Simulation summary

* tetragonal NaIrSn₄ (space group I4/mcm): r2SCAN cell volume per atom 25 Å^3/atom
* Y2NH3 (space group I-42d): r2SCAN theoretical energy gap 2.2 eV
* MgIr2 (space group P63/mmc): PBE magnetic moment per atom 0.0 μB/atom
* tetragonal Mn₃Ni₂PdAs₃ (space group I4̄m2): r2SCAN largest local moment 3.89 μ_B, saturation magnetization 1.01 T, abs((N_↑ − N_↓)/(N_↑ + N_↓)) at E_F 60 %, E(lowest non-FM order) − E(FM) 49 meV per magnetic atom
* hexagonal RbAuI₂ (space group P6₂22): PBE magnetic moment per atom 0.0 μB/atom
* orthorhombic NaTlCl₂ (space group Cmcm): r²SCAN+rVV10 ρ 4.72 g/cm³, energy relative to competing phases 50 meV atom⁻¹, energy of cohesion 3.16 eV/atom
* tetragonal MgAu₂O₄ (space group I4₁/a): r²SCAN+rVV10 cell volume per atom 12 Å^3/atom
* Na7LiGe2O8 (space group P1): r2SCAN heat of formation -1.9 eV/atom
* Gd3FeO6 (space group Cmc21): PBE largest local moment 6.79 μ_B, saturation magnetization 1.32 T, E(lowest non-FM order) − E(FM) -30 meV per magnetic atom
* hexagonal Mn₆ZnBi₆ (space group P6̄2m): r2SCAN cell volume per atom 24 Å^3/atom
* tetragonal Li₂ZnBe₂Se₄ (space group I4̄2m): r²SCANh cell volume per atom 18 Å^3/atom
* CsCuCd2Se3 (space group Ama2): HSE06 theoretical minimum direct band gap 0.73 eV, ρ 5.39 g/cm³, energy relative to competing phases 46 meV atom⁻¹
* monoclinic Cu₂Co₉O₁₁ (space group C2/m): r²SCAN+U ρ 6.45 g/cm³
* Bi4FeS7 (space group C2/m): r2SCAN largest local moment 3.38 μ_B, saturation magnetization 0.00 T, E(lowest non-FM order) − E(FM) -23 meV per magnetic atom [expt.: ordered moment 4.39 μB (monoclinic C2/m, for Fe, 6 K, neutron powder diffraction)]
* monoclinic Li₂MgMn₃N₃ (space group P2₁/m): r2SCAN largest local moment 3.01 μ_B, saturation magnetization 0.00 T, E(lowest non-FM order) − E(FM) -375 meV per magnetic atom
* hexagonal KNbO₂ (space group P6₃/mmc): HSEsol magnetic moment per atom 0.0 μB/atom
* orthorhombic Cs₅TlPo₂S (space group Amm2): optB86b-vdW heat of formation -0.9 eV/atom
* orthorhombic Ba₄NAt₄Cl (space group I222): HSE06 under pressure (with r²SCAN+rVV10's cells and pressures) change in the lowest direct HSE06 energy gap per unit volumetric strain 0.47 eV
* KNb5O8 (space group P4/m): r2SCAN ρ 5.86 g/cm³, energy of cohesion 6.54 eV/atom, DOS at E_F 0.21 per eV per atom
* TiCoZnAl4 (space group P4/mmm): r2SCAN compression modulus 124 GPa
* monoclinic TlAgV₂O₆ (space group C2/c): PBE ρ 5.11 g/cm³, energy relative to competing phases -13 meV atom⁻¹, energy of cohesion 5.25 eV/atom
* tetragonal ZrNi₄P₂ (space group P4₂/mnm): r²SCAN+rVV10 cell volume per atom 12 Å^3/atom
* rhombohedral Na₃CuFe₂O₆ (space group R3̄m): r²SCAN+U ρ 4.47 g/cm³, energy relative to competing phases 43 meV atom⁻¹
* rhombohedral NaFe(CN)₃ (space group R3c), spin polarization neglected: r2SCAN heat of formation -0.1 eV/atom